BaZrN2 in P4/nmm / r2SCAN, harmonic / lowest optical phonon at Γ (negative if imaginary) by r2SCAN: 78 cm⁻¹ / highest phonon at Γ without the LO shift by r2SCAN: 713 cm⁻¹ / lowest phonon among the waves that double the cell (negative if imaginary) by r2SCAN: 45 cm⁻¹ / most imaginary phonon (negative, or 0 if there is none) by r2SCAN: 0 cm⁻¹ / top of the phonon spectrum by r2SCAN: 746 cm⁻¹ / mean phonon frequency by r2SCAN: 289 cm⁻¹
monoclinic ZrSnF₆ in P2/c, element: Sn / r2SCAN+rVV10, harmonic / lowest optical phonon at Γ (negative if imaginary) by r2SCAN: 47 cm⁻¹ / highest phonon at Γ without the LO shift by r2SCAN: 556 cm⁻¹ / lowest phonon among the waves that double the cell (negative if imaginary) by r2SCAN: 47 cm⁻¹ / most imaginary phonon (negative, or 0 if there is none) by r2SCAN: 0 cm⁻¹ / top of the phonon spectrum by r2SCAN: 590 cm⁻¹ / mean phonon frequency by r2SCAN: 259 cm⁻¹
cubic CeHf₇O₁₆ in Fm-3m / r2SCAN, harmonic / lowest optical phonon at Γ (negative if imaginary) by r2SCAN: -235 cm⁻¹ / highest phonon at Γ without the LO shift by r2SCAN: 698 cm⁻¹ / lowest phonon among the waves that double the cell (negative if imaginary) by r2SCAN: -123 cm⁻¹ / most imaginary phonon (negative, or 0 if there is none) by r2SCAN: -235 cm⁻¹ / top of the phonon spectrum by r2SCAN: 698 cm⁻¹
Ir2Sn3 in P63/mmc / r2SCAN, harmonic / lowest optical phonon at Γ (negative if imaginary) by r2SCAN: 57 cm⁻¹ / highest phonon at Γ without the LO shift by r2SCAN: 187 cm⁻¹ / lowest phonon among the waves that double the cell (negative if imaginary) by r2SCAN: 31 cm⁻¹ / most imaginary phonon (negative, or 0 if there is none) by r2SCAN: 0 cm⁻¹ / top of the phonon spectrum by r2SCAN: 200 cm⁻¹ / mean phonon frequency by r2SCAN: 126 cm⁻¹
Cu2SiTe2Se in Cmc21 / r2SCAN, harmonic / lowest optical phonon at Γ (negative if imaginary) by r2SCAN: 44 cm⁻¹ / highest phonon at Γ without the LO shift by r2SCAN: 364 cm⁻¹ / lowest phonon among the waves that double the cell (negative if imaginary) by r2SCAN: 38 cm⁻¹ / most imaginary phonon (negative, or 0 if there is none) by r2SCAN: 0 cm⁻¹ / top of the phonon spectrum by r2SCAN: 379 cm⁻¹ / mean phonon frequency by r2SCAN: 156 cm⁻¹
tetragonal BiCu₁₆B₁₅Se₃₂ in I-4 / r2SCAN, harmonic / lowest optical phonon at Γ (negative if imaginary) by r2SCAN: 26 cm⁻¹ / highest phonon at Γ without the LO shift by r2SCAN: 616 cm⁻¹ / lowest phonon among the waves that double the cell (negative if imaginary) by r2SCAN: 15 cm⁻¹ / most imaginary phonon (negative, or 0 if there is none) by r2SCAN: 0 cm⁻¹ / top of the phonon spectrum by r2SCAN: 618 cm⁻¹ / mean phonon frequency by r2SCAN: 244 cm⁻¹
monoclinic AcBiO₃ in P2₁/c / r2SCAN+rVV10, harmonic / lowest optical phonon at Γ (negative if imaginary) by r2SCAN: -29 cm⁻¹ / highest phonon at Γ without the LO shift by r2SCAN: 588 cm⁻¹ / lowest phonon among the waves that double the cell (negative if imaginary) by r2SCAN: -67 cm⁻¹ / most imaginary phonon (negative, or 0 if there is none) by r2SCAN: -67 cm⁻¹ / top of the phonon spectrum by r2SCAN: 599 cm⁻¹
wurtzite AlN in P63mc / r2SCAN, harmonic / lowest optical phonon at Γ (negative if imaginary) by r2SCAN: 250 cm⁻¹ / highest phonon at Γ without the LO shift by r2SCAN: 740 cm⁻¹ / lowest phonon among the waves that double the cell (negative if imaginary) by r2SCAN: 181 cm⁻¹ / most imaginary phonon (negative, or 0 if there is none) by r2SCAN: 0 cm⁻¹ / top of the phonon spectrum by r2SCAN: 924 cm⁻¹ / mean phonon frequency by r2SCAN: 532 cm⁻¹; vs experiment: AlN (F-43m): highest zone-centre phonon = 646 cm⁻¹ (film, infrared spectroscopic ellipsometry)
Al2Si2O7 in C2/c / r2SCAN, harmonic / lowest optical phonon at Γ (negative if imaginary) by r2SCAN: 130 cm⁻¹ / highest phonon at Γ without the LO shift by r2SCAN: 1130 cm⁻¹ / lowest phonon among the waves that double the cell (negative if imaginary) by r2SCAN: 97 cm⁻¹ / most imaginary phonon (negative, or 0 if there is none) by r2SCAN: 0 cm⁻¹ / top of the phonon spectrum by r2SCAN: 1182 cm⁻¹ / mean phonon frequency by r2SCAN: 539 cm⁻¹
orthorhombic La₃SnN₂ in Pmmn / r2SCAN, harmonic / lowest optical phonon at Γ (negative if imaginary) by r2SCAN: 49 cm⁻¹ / highest phonon at Γ without the LO shift by r2SCAN: 490 cm⁻¹ / lowest phonon among the waves that double the cell (negative if imaginary) by r2SCAN: 24 cm⁻¹ / most imaginary phonon (negative, or 0 if there is none) by r2SCAN: 0 cm⁻¹ / top of the phonon spectrum by r2SCAN: 493 cm⁻¹ / mean phonon frequency by r2SCAN: 192 cm⁻¹
hexagonal Y₃GaN₂ in P6₃/mmc / r2SCAN, harmonic / lowest optical phonon at Γ (negative if imaginary) by r2SCAN: 48 cm⁻¹ / highest phonon at Γ without the LO shift by r2SCAN: 488 cm⁻¹ / lowest phonon among the waves that double the cell (negative if imaginary) by r2SCAN: -60 cm⁻¹ / most imaginary phonon (negative, or 0 if there is none) by r2SCAN: -60 cm⁻¹ / top of the phonon spectrum by r2SCAN: 493 cm⁻¹
orthorhombic BaHgSe₂ in Pmc2₁, element: Hg / r2SCAN+rVV10, harmonic / lowest optical phonon at Γ (negative if imaginary) by r2SCAN: 21 cm⁻¹ / highest phonon at Γ without the LO shift by r2SCAN: 240 cm⁻¹ / lowest phonon among the waves that double the cell (negative if imaginary) by r2SCAN: 15 cm⁻¹ / most imaginary phonon (negative, or 0 if there is none) by r2SCAN: 0 cm⁻¹ / top of the phonon spectrum by r2SCAN: 245 cm⁻¹ / mean phonon frequency by r2SCAN: 100 cm⁻¹
tetragonal ScAsS in P4/nmm / r2SCAN+rVV10, harmonic / lowest optical phonon at Γ (negative if imaginary) by r2SCAN: -225 cm⁻¹ / highest phonon at Γ without the LO shift by r2SCAN: 285 cm⁻¹ / lowest phonon among the waves that double the cell (negative if imaginary) by r2SCAN: -229 cm⁻¹ / most imaginary phonon (negative, or 0 if there is none) by r2SCAN: -229 cm⁻¹ / top of the phonon spectrum by r2SCAN: 314 cm⁻¹
tetragonal CaZn₂Si₂ in I4/mmm / r2SCAN+rVV10, harmonic / lowest optical phonon at Γ (negative if imaginary) by r2SCAN: -32 cm⁻¹ / highest phonon at Γ without the LO shift by r2SCAN: 466 cm⁻¹ / lowest phonon among the waves that double the cell (negative if imaginary) by r2SCAN: 52 cm⁻¹ / most imaginary phonon (negative, or 0 if there is none) by r2SCAN: -32 cm⁻¹ / top of the phonon spectrum by r2SCAN: 466 cm⁻¹
hexagonal BaPt₃In₂ in P6/mmm / r2SCAN, harmonic / lowest optical phonon at Γ (negative if imaginary) by r2SCAN: -29 cm⁻¹ / highest phonon at Γ without the LO shift by r2SCAN: 201 cm⁻¹ / lowest phonon among the waves that double the cell (negative if imaginary) by r2SCAN: -23 cm⁻¹ / most imaginary phonon (negative, or 0 if there is none) by r2SCAN: -29 cm⁻¹ / top of the phonon spectrum by r2SCAN: 213 cm⁻¹
tetragonal MnAl₂ in I4/mmm / r2SCAN, harmonic / lowest optical phonon at Γ (negative if imaginary) by r2SCAN: 266 cm⁻¹ / highest phonon at Γ without the LO shift by r2SCAN: 360 cm⁻¹ / lowest phonon among the waves that double the cell (negative if imaginary) by r2SCAN: -57 cm⁻¹ / most imaginary phonon (negative, or 0 if there is none) by r2SCAN: -57 cm⁻¹ / top of the phonon spectrum by r2SCAN: 383 cm⁻¹
hexagonal Hf₅AgSn₃ in P6₃/mcm / r2SCAN, harmonic / lowest optical phonon at Γ (negative if imaginary) by r2SCAN: 33 cm⁻¹ / highest phonon at Γ without the LO shift by r2SCAN: 194 cm⁻¹ / lowest phonon among the waves that double the cell (negative if imaginary) by r2SCAN: 8 cm⁻¹ / top of the phonon spectrum by r2SCAN: 194 cm⁻¹
monoclinic ordered Bi₂Se₀.₅S₂.₅ in C2/m / r2SCAN+rVV10, harmonic / lowest optical phonon at Γ (negative if imaginary) by r2SCAN: 15 cm⁻¹ / highest phonon at Γ without the LO shift by r2SCAN: 281 cm⁻¹ / lowest phonon among the waves that double the cell (negative if imaginary) by r2SCAN: -9 cm⁻¹ / top of the phonon spectrum by r2SCAN: 293 cm⁻¹
CrB-type YGe in Cmcm / r2SCAN, harmonic / lowest optical phonon at Γ (negative if imaginary) by r2SCAN: 111 cm⁻¹ / highest phonon at Γ without the LO shift by r2SCAN: 208 cm⁻¹ / lowest phonon among the waves that double the cell (negative if imaginary) by r2SCAN: 63 cm⁻¹ / most imaginary phonon (negative, or 0 if there is none) by r2SCAN: 0 cm⁻¹ / top of the phonon spectrum by r2SCAN: 215 cm⁻¹ / mean phonon frequency by r2SCAN: 148 cm⁻¹
Zn11Pb in I41/amd / r2SCAN, harmonic / lowest optical phonon at Γ (negative if imaginary) by r2SCAN: -24 cm⁻¹ / highest phonon at Γ without the LO shift by r2SCAN: 223 cm⁻¹ / lowest phonon among the waves that double the cell (negative if imaginary) by r2SCAN: -22 cm⁻¹ / most imaginary phonon (negative, or 0 if there is none) by r2SCAN: -24 cm⁻¹ / top of the phonon spectrum by r2SCAN: 227 cm⁻¹
tetragonal Nb₄N₅ in I4/m / r2SCAN, harmonic / lowest optical phonon at Γ (negative if imaginary) by r2SCAN: 126 cm⁻¹ / highest phonon at Γ without the LO shift by r2SCAN: 650 cm⁻¹ / lowest phonon among the waves that double the cell (negative if imaginary) by r2SCAN: 95 cm⁻¹ / most imaginary phonon (negative, or 0 if there is none) by r2SCAN: 0 cm⁻¹ / top of the phonon spectrum by r2SCAN: 678 cm⁻¹ / mean phonon frequency by r2SCAN: 376 cm⁻¹
Ba5Ga6O14 in Cmc21 / r2SCAN, harmonic / lowest optical phonon at Γ (negative if imaginary) by r2SCAN: 3 cm⁻¹ / highest phonon at Γ without the LO shift by r2SCAN: 749 cm⁻¹ / lowest phonon among the waves that double the cell (negative if imaginary) by r2SCAN: 6 cm⁻¹ / most imaginary phonon (negative, or 0 if there is none) by r2SCAN: 0 cm⁻¹ / top of the phonon spectrum by r2SCAN: 755 cm⁻¹ / mean phonon frequency by r2SCAN: 309 cm⁻¹
orthorhombic LaSi in Cmcm / r2SCAN, harmonic / lowest optical phonon at Γ (negative if imaginary) by r2SCAN: 85 cm⁻¹ / highest phonon at Γ without the LO shift by r2SCAN: 315 cm⁻¹ / lowest phonon among the waves that double the cell (negative if imaginary) by r2SCAN: 55 cm⁻¹ / most imaginary phonon (negative, or 0 if there is none) by r2SCAN: 0 cm⁻¹ / top of the phonon spectrum by r2SCAN: 316 cm⁻¹ / mean phonon frequency by r2SCAN: 166 cm⁻¹
tetragonal NiTaO₄ in I4₁md / harmonic phonons (r2SCAN, with PBEsol+U's Born charges) / lowest optical phonon at Γ (negative if imaginary) by r2SCAN: 109 cm⁻¹ / highest phonon at Γ without the LO shift by r2SCAN: 847 cm⁻¹ / lowest phonon among the waves that double the cell (negative if imaginary) by r2SCAN: 57 cm⁻¹ / most imaginary phonon (negative, or 0 if there is none) by r2SCAN: 0 cm⁻¹ / top of the phonon spectrum by r2SCAN: 847 cm⁻¹ / mean phonon frequency by r2SCAN: 374 cm⁻¹